silicon (dopant: indium, concentration: 10^16 atoms/cm³, growth temperature: 1200 °C) was studied in our DFT code (r2SCAN) (remark: an upper limit), where its common logarithm of the compensating charge per cubic centimetre equals 12.

trigonal Li₃Mg₂SbTe₂ [P3m1] was studied in hybrid DFT (HSE06), where its computed direct band gap equals 2.64 eV.

Within r2SCANh, ThRuC2 [Amm2] is found to have a ΔEf of -0.34 eV/atom.

The (021) surface of W2O3Se5 [Cc] was studied in r2SCAN+rVV10 (remark: perhaps lowered by a distortion), where its surface energy per unit area equals 0.20 J m⁻².

Within DFT (r2SCAN), MnCu4In [P63mc] is found to have an average volume per atom of 13.7 Å3/atom.

orthorhombic Ba₂InSbTe₅ [Cmc2₁] was studied in r2SCAN+rVV10, where its ΔEf equals -1.13 eV/atom.

Within r2SCAN+rVV10, orthorhombic cesium metaborate (CsBO₂) [Cmc2₁] is found to have a net spin moment of 0.00 μB per atom.

YInSe2 [R-3m] was studied in DFT (r2SCAN), where its average volume per atom equals 28.6 Å3/atom.

Within our DFT code (r2SCAN), GaAs, doped with 10^18.85 cm⁻³ Be, grown at 1000 °C with anion share 0 is found to have a log₁₀ of the hole density in cm⁻³ of 18.85, a log₁₀ of the solubility C_sol in cm⁻³ of 20.04 and a dopant supersaturation of -0.589 eV.

Within hybrid DFT (HSE06), orthorhombic uranyl bromide (UO₂Br₂) [Pnma] is found to have a computed direct band gap of 2.64 eV.

Within VASP (PBEsol), SnSe:Na (N_Na = 10^20.3 cm⁻³, T_growth = 700 °C, anion share = 1) is found to have a log₁₀ of the hole density in cm⁻³ of 20.56, an acceptor transition level relative to the VBM of 0.00147 eV, a common logarithm of the compensating charge per cubic centimetre of 15.87 and a dopant supersaturation of -0.255 eV.

Within r2SCAN+rVV10, trigonal Si(HPO₃)₂ [P-3] is found to have a ΔEf of -2.04 eV/atom.

When MoP (P-6m2) is measured, the density is 7.34 g/cm³ (hexagonal, 298 K). hexagonal molybdenum phosphide was studied in DFT (PBE), where its volumetric mass density equals 7.25 g/cm³, its decomposition energy ΔEd (compound minus competing phases) equals -116 meV atom⁻¹, its cohesive energy per atom equals 5.58 eV/atom and its total DOS at the Fermi energy equals 0.40 per eV per atom.

Within DD-r2SCANH, β-scandium oxyhydroxide is found to have a computed VBM–CBM gap of 7.57 eV.

Experiment gives LiPd2Pb (Fm-3m) a volume of 16.26 Å³/atom (diffraction). cubic LiPd₂Pb [Fm-3m] was studied in DFT (PBE), where its average volume per atom equals 17.1 Å3/atom.

In the lab, CdP2O6 (orthorhombic, P212121) shows a density of 3.88 g/cm³ (X-ray diffraction). Within DFT-LDA, tetragonal cadmium metaphosphate (CdP₂O₆) [I-4] is found to have a volumetric mass density of 3.65 g/cm³.

WB2P4 [P63mc] was studied in DFT (r2SCAN), where its B0 equals 164 GPa.

Within our DFT code (LDA), TiN deposited on a bilayer of 1.8-nm-thick HfO₂ atop 0.75-nm-thick SiO₂, with 4 Pt incorporated in the contact plane and 1 Al and 1 Y in the capping plane is found to have a Vth of 2.38 V, a log₁₀ Jg of -34.8 A/cm², an areal carrier density in the channel of 5.08e-29 10¹²/cm², an effective work function of 6.58 eV and a work of separation W_sep of 4.87 J m⁻².

orthorhombic Ca₄AuSi₃ [Amm2] was studied in DFT (r2SCAN), where its volumetric mass density equals 3.74 g/cm³, its decomposition energy ΔEd (compound minus competing phases) equals 21 meV atom⁻¹, its cohesive energy per atom equals 3.87 eV/atom and its total DOS at the Fermi energy equals 0.46 per eV per atom.

Within HSE (33% exact exchange) defect energies in mass action, SnS:Na (N_Na = 10^18.85 cm⁻³, T_growth = 300 °C, anion share = 1) is found to have a log₁₀ of the hole density in cm⁻³ of 18.85, a common logarithm of the compensating charge per cubic centimetre of 12.73, a log₁₀ of the solubility C_sol in cm⁻³ of 19.01 and a dopant supersaturation of -0.0381 eV.

Interstitial O in Hf5Ge3Si [P63/mcm] was studied in BEEF-vdW, where its Eb of one added O atom equals 1.89 eV, its partial atomic volume of a single added O atom equals 12.9 Å^3 and its change in total magnetic moment of the cell on adding one O atom equals 0.00 μB.

Within BEEF-vdW, monoclinic Th₂Ru₂Al [C2/c] is found to have an average volume per atom of 21.9 Å3/atom.

Within hybrid DFT (HSE06), Li4Re4O7SeF16 [Pm] is found to have a computed electronic band gap Eg with SOC included of 2.20 eV.

Within hybrid DFT (HSE06), Zn2Al2S5 [C2] is found to have a computed VBM–CBM gap of 4.05 eV.

orthorhombic CsErSiS₄ [P2₁2₁2₁] was studied in hybrid DFT (HSE06) (remark: 4f levels left out), where its computed VBM–CBM gap equals 3.97 eV.

a (110)-oriented Heusler Co₂FeGe surface was studied in learned potential, on a structure that it relaxed and DFT didn't, where its MLIP adsorption energy E_ads of H at the MLIP-relaxed geometry equals -0.70 eV, its MLIP adsorption energy E_ads of N at the MLIP-relaxed geometry equals -0.36 eV and its E_ads(H) − E_ads(N) (MLIP relaxation and energies) equals -0.35 eV.

Within our DFT code (PBE), the −1% strained Au₃Pd/Pd(111) surface at 10000 Pa and 300 °C is found to have a lowest energy of exchange with the subsurface layer of 0.23 eV, an O + H barrier height of 0.79 eV and a log₁₀(t_clean/s) of -3.39.

Within hybrid DFT (HSE06), orthorhombic RbAuS [Cmcm] is found to have a computed VBM–CBM gap of 2.88 eV.

Within DFT (r2SCAN), a (0001)-oriented trigonal Ta₆CN₂ surface [P-31m] is found to have a surface energy per unit area of 2.93 J m⁻².

orthorhombic strontium thioaluminate (SrAl₂S₄) [Cccm] was studied in DFT (r2SCAN), where its ΔEf equals -1.69 eV/atom.

Within HSE06+D3, rhombohedral CdGa₂Se₂S₂ [R-3m] is found to have a computed direct band gap of 1.84 eV, a volumetric mass density of 4.96 g/cm³ and a decomposition energy ΔEd (compound minus competing phases) of 45 meV atom⁻¹.

SiC: 4H-SiC with 2 Al and 3 C added, and 2 Si removed, in charge state −1, structure 08fc70 was studied in DFT (r2SCAN), where its relative energy (starting structure = 0) equals -8.41 eV.